{"compound": "rock-salt NaBr", "system": "[110]–[001] shear strain: +1.12%", "measured": "unstrained NaBr (Fm-3m): band gap = 7.1 eV", "method": "HSE06", "computed direct gap Eg,dir [eV]": 5.317, "E_strained − E_unstrained [meV/atom]": 0.108, "tangential stress [GPa]": 0.115}
{"compound": "Mg3Pd4In2", "space_group": "P-3m1", "method": "HSE06", "remark": "doubtful: it includes the strain energy of another functional's geometry", "formation energy [eV/atom]": -0.76}
{"compound": "LaZnAl", "space_group": "Imm2, no. 44", "system": "biaxial ε∥ = +2%, (001) plane", "method": "r2SCAN", "maximum first-shell bond length around zinc [angstrom]": 2.968, "ε⊥ (normal to the (001) plane) [%]": -1.774}
{"compound": "Ba₂TeO", "space_group": "P4/mmm, no. 123", "measured": "Ba2TeO (P4/nmm): volume = 31.49 Å³/atom (200 K, diffraction)", "method": "r2SCAN", "volume per atom [Å3/atom]": 34.9}
{"compound": "Ca₂STe", "space_group": "R3̄m, no. 166", "method": "MS2", "computed direct gap Eg,dir [eV]": 2.625}
{"compound": "CaAgN", "space_group": "P42/mmc", "method": "r2SCAN", "remark": "doubtful", "formation energy [eV/atom]": -0.39}
{"compound": "TiHfCN", "space_group": "I4̄m2, no. 119", "method": "HISS", "volume per atom [Å3/atom]": 10.9}
{"compound": "Cd₃Hg₃S₂Se₄", "space_group": "P3m1, no. 156", "method": "Stillinger-Weber (force field)", "compression modulus [GPa]": 56}
{"compound": "AlB₂N₃", "space_group": "P3m1, no. 156", "method": "LDA", "volume per atom [Å3/atom]": 7.2}
{"compound": "VGaFe₂", "space_group": "P4/mmm, no. 123", "system": "with the lattice vectors of VGaRu₂", "method": "SevenNet-l3i5 (machine-learned potential)", "lowest optical phonon frequency at Γ (imaginary shown as negative) [cm-1]": 63.48}
{"compound": "Ba₃LaN₄", "space_group": "I4/mmm, no. 139", "method": "r2SCAN", "volume per atom [Å3/atom]": 21.4}
{"compound": "SrNiCuSi", "space_group": "P6̄m2, no. 187", "method": "SCAN+rVV10", "remark": "doubtful: it includes the strain energy of another functional's geometry", "formation energy [eV/atom]": -0.40}